- GeBi₄Se₇ in P3̄m1, trigonal: DFT-HSE06 calculated widest gap near the Fermi level 0.885 eV, calculated gap between filled and empty levels 0.885 eV
- RbAuCl₄ in C2/c, monoclinic, Cd substitutional on Au, sublattice concentration 1/6: N12-SX calculated widest gap near the Fermi level 2.284 eV, calculated gap between filled and empty levels 1.116 eV, net spin moment of the cell 1 μB, largest spin moment on one atom 0.186 μB [lab value: undoped RbAuCl4 (layered ABX4 type, monoclinic, C2/c): optical gap 2.37 eV (powder absorption spectroscopy)]
- Zn2SSe in Cm, neutral Se vacancy (site 1 of 3), 36-atom cell: DFT (LDA) calculated widest gap near the Fermi level 1.256 eV, calculated gap between filled and empty levels 1.256 eV
- Cs₂SrMnBr₆ in P3̄m1, trigonal, neutral Mn self-interstitial, 30-atom supercell: DFT-HSE06 calculated widest gap near the Fermi level 2.107 eV, calculated gap between filled and empty levels 0.928 eV, net spin moment of the cell 18 μB, largest spin moment on one atom 4.656 μB